Calculated properties

1. BaSr3O8 (Immm, no. 71): PBEsol mean electron mass 0.60 electron masses
2. TlMgAlI2Br4 (C2, no. 5): PET-OMAD-S+D3(BJ) (machine-learned potential) shear modulus (Hill average) 7.63 GPa, Young's modulus (Hill average) 20.62 GPa, Poisson's ratio (Hill average) 0.350, longitudinal speed of sound in a polycrystal 2.595 km/s, transverse speed of sound in a polycrystal 1.245 km/s, elastic Debye temperature 132.6 K
3. PbSi7C2Ge6 (Imm2, no. 44): PBEsol density of states within about 0.4 eV of the Fermi level 0.243 states/eV per atom
4. LiInCu4 (F-43m, no. 216): PBEsol (remark: without LO-TO splitting) top optical phonon 323 cm⁻¹
5. Ag3TaSSe3 (R3m, no. 160): DD-PBE0 computed band gap 2.85 eV
6. Au2HgTe2 (Pmmn, no. 59): PET-OMat-S (machine-learned potential) energy of formation -0.02 eV per atom
7. SrZnO2 (Cmcm): rigid-ion Morse (force field) volume 13.9 Å³ per atom [expt.: SrZnO2 (Pnma): volume = 13.90 Å³/atom (diffraction)]
8. 1T-HfSe2 (P-3m1, no. 164), (0001) biaxial strain, ε = -0.75%: r²SCAN+D3(BJ) energy relative to the unstrained cell 1.421 meV/atom, mean in-plane stress, positive in tension -1.154 GPa
9. InGaP2 (P3m1, no. 156): PET-OMat-S+D3(BJ) (machine-learned potential) mean lattice thermal conductivity at 300 K 39.41 W/(m K), lattice thermal conductivity across the c axis at 300 K 41.57 W/(m K), lattice thermal conductivity along the c axis at 300 K 35.11 W/(m K), mean lattice thermal conductivity at 300 K with a single isotope of each element 40.52 W/(m K)
10. Zr4Mo (C2/m, no. 12): HSE06 density of states within about 0.2 eV of the Fermi level 0.769 states/eV per atom
11. Ba6HfO8 (Fm-3m, no. 225), external pressure of 4 GPa: PBEsol lowest optical phonon at the zone centre (negative if imaginary) 22.27 cm⁻¹, mean electronic relative permittivity 4.025, long-wavelength refractive index (mean over directions) 2.006, birefringence (extraordinary less ordinary index) 0.000
12. CeFeGe3 (I4mm, no. 107), +2% axial strain in the [001] direction: CHGNet 0.3.0 (machine-learned potential) lowest optical phonon at the zone centre (negative if imaginary) 52.42 cm⁻¹
13. Rh2AgIn3 (P4/mmm, no. 123): MS2 volume 17.3 Å³ per atom
14. Cd2GaBiO6 (R3, no. 146): MACE-MPA-0 (machine-learned potential) (remark: without LO-TO splitting) top optical phonon 577 cm⁻¹
15. CsCu2BiCl6 (R-3), at 1.5 GPa: PBEsol (remark: without LO-TO splitting) top optical phonon 288 cm⁻¹
16. ZrFe4Au (F-43m, no. 216): HSE06 (remark: without LO-TO splitting) top optical phonon 348 cm⁻¹